Crystal  Symmetry  System  Functional  Remark  Result  measured
ordered Si₀.₅Ge₀.₅  Cm  -  LDA  -  calculated energy of the lowest unoccupied state relative to the highest occupied state 0.000 eV  -
LaCuSi  P63/mmc  As substituting for Si, 1 in 8  PBE  -  electronic density of states near the Fermi level (within about 0.4 eV) 0.563 states/eV per atom  -
CrNb2CN2  Immm  (001) surface, 4.6 Å film  PBEsol  -  surface formation energy 2.31 J m-2  -
ordered Sn₀.₂₅Si₀.₂₅Ge₀.₅  R3m  Sb_Sn defect, sublattice concentration 1/7  PBEsol  -  lattice parameter a 4.122 Å; lattice constant c 20.33 Å; average of the 4 shortest interatomic distances from the doping site 2.638 Å; per-atom volume change ΔV/V0 0.377 %  -
In3Ga2PAs4  Cm  neutral In vacancy (next to 3 As and 1 P), 30-atom cell, from the pure elements  LDA  doubtful: it includes the strain energy of another functional's geometry  ΔEf 3.82 eV  -
TiIn  Imma  -  PBEsol  doubtful: the cell and its end members may not have kept one structure  mixing energy relative to Ti and In in the P63/mmc structure -153.5 meV atom⁻¹  -
LaIrP  I4₁md  (110) surface plane, 5.8 Å thick layer  r2SCAN  -  work function Φ 3.21 eV  -
ordered MnGa₀.₅Al₀.₅Sn  P4mm  V_Sn× defect (next to 4 Al, 1 Ga and 4 Mn), 24-atom host supercell  r2SCAN  -  electronic density of states near the Fermi level (within about 0.4 eV) 0.482 states/eV per atom; spin polarization near the Fermi level -30.54 %; net spin magnetisation per cell 27 Bohr magnetons; largest single-site spin moment (m_max) 3.553 Bohr magnetons  -
Pb₄SnSe₅  R-3m  (11-20) surface plane, 4.3 Å thick layer  PBE  -  conduction band minimum below the vacuum level 3.34 eV  -
manganese monophosphide  Pnma  (100) surface plane, 7.7 Å thick layer  RPBE  -  total magnetic moment per atom 0.93 μ_B/atom  -
Ge₂BiSbTe₅  Cm  (010) surface plane, 12.3 Å thick layer  HSE06@PBE  doubtful: differences from other cells or methods may come from unequal k-meshes, smearings or other settings  calculated minimum direct energy gap 1.207 eV  -
CrSi  P213  -  PBE  -  total magnetic moment per atom 0.21 μ_B/atom  -
alpha-germanium(II) selenide  Pnma  -  HSE06@PBE  -  calculated energy gap 1.40 eV  band gap 1.0 eV (single crystal, optical absorption)
W₅Mo  Cmmm  (010) surface plane, 6.7 Å thick layer  r2SCAN  -  surface formation energy 3.53 J m-2  -
CoNiCu  I4mm  (100) surface, 3.7 Å film  PBE  -  work function Φ 4.16 eV  -
Sc2InAl3N6  P31m  -  PET-OMat-S (machine-learned potential)  -  polycrystalline shear wave velocity 4.157 km/s; ΘD (elastic) 590.9 K  -